Computed values

| Compound | Space group | System | Method | Remark | Result | experiment |
|---|---|---|---|---|---|---|
| AgCuVO4 | Pnma, #62 | - | r2SCAN | - | maximum local spin moment 0.610 μ_B | ordered moment 0.13 μB (for Cu, 0.13 K, neutron powder diffraction) |
| Ca3CoNiO6 | R-3c | - | PBE+U | - | maximum local spin moment 1.770 μ_B | - |
| LaNd3Zr4O14 | R-3m, #166 | under biaxial strain of -1.5% in the (11-20) plane | PBEsol | - | maximum local spin moment 2.838 μ_B; average of the two in-plane principal stresses (tension taken as positive) -4.771 GPa | - |
| Co7Zn5C3 | Pmma, #51 | - | PBE | - | maximum local spin moment 0.200 μ_B | - |
| Cu2CoAl | P3m1, #156 | - | LDA (VWN) | doubtful | maximum local spin moment 0.864 μ_B | - |
| MnPS3 | C2/m | +0.8% biaxial strain in the (001) plane | PBE | - | maximum local spin moment 4.098 μ_B | unstrained MnPS3 (monoclinic layered, antiferromagnetic, C2/m): ordered moment 4.43 μB (for Mn, neutron powder diffraction) |
| Mn3SO6 | R3, #146 | - | PBE+U | - | maximum local spin moment 4.610 μ_B | - |
| FeGaO2I2 | - | 2D slab | PBEsol | - | maximum local spin moment 3.583 μ_B | - |
| Suzuki-type Na6MnCl8 | - | - | r²SCAN+rVV10 | - | maximum local spin moment 4.441 μ_B | - |
| CdNi2Br6 | - | 2D slab | LDA | - | maximum local spin moment 1.311 μ_B | - |
| Pb2TiTaO6 | P4/mmm | +1.6% uniaxial strain along [110], other dimensions held | PBE | doubtful | maximum local spin moment 0.364 μ_B | - |
| Ti3VO8 | C2/m, #12 | ε_[010] = -1.5%, uniaxial | r2SCAN | - | maximum local spin moment 0.915 μ_B | - |
| VO2 | I4/m, #87 | under 15 GPa | LDA | - | maximum local spin moment 1.073 μ_B | - |
| MnZnO2 | Pmc21, #26 | -3% biaxial strain parallel to (001), zero out-of-plane strain | optB88-vdW | - | maximum local spin moment 4.479 μ_B; elastic strain energy 21.52 meV per atom; average of the two in-plane principal stresses (tension taken as positive) -9.517 GPa | - |
| Y6Ni16Si7 | Fm-3m, #225 | - | PBE | - | maximum local spin moment 0.000 μ_B | - |
| cubic double perovskite La2CoFeO6 | - | - | PBEsol | - | maximum local spin moment 3.549 μ_B | - |
| NiO | - | 2D slab, strained -1% along both in-plane axes | HSE06 | doubtful: the cells may be in different spin or electronic states, so their differences needn't come from the stated change | maximum local spin moment 0.000 μ_B | - |
| PdCrO2 | C2/m, #12 | ε_[010] = +3%, uniaxial | PBE | - | maximum local spin moment 2.647 μ_B; elastic strain energy 6.344 meV per atom; axial stress under uniaxial loading (tensile positive) 6.078 GPa | unstrained PdCrO2 (delafossite, R-3m): ordered moment 2.2 μB (single crystal, for Cr, 2 K, single-crystal neutron diffraction) |
| V2MoO6 | P21/c | - | r2SCAN | - | maximum local spin moment 1.410 μ_B | - |
| MnCO3 | R-3c, #167 | with the lattice vectors of ZnCO3 | PBEsol+U | - | maximum local spin moment 4.615 μ_B | unstrained MnCO3 (calcite, R-3c): ordered moment 5 μB (for Mn) |
| CdV2F12 | I-42d, #122 | - | PBE+U | - | maximum local spin moment 0.000 μ_B | - |
| PMnO3 | P4mm | - | rev-vdW-DF2 | not the ground state | maximum local spin moment 3.434 μ_B | - |
| Ta6V3Fe3C2 | Imm2 | - | PBE | - | maximum local spin moment 1.800 μ_B | - |
| VWO4 | Cmmm | - | PBEsol | not the ground state; doubtful | maximum local spin moment 1.312 μ_B | - |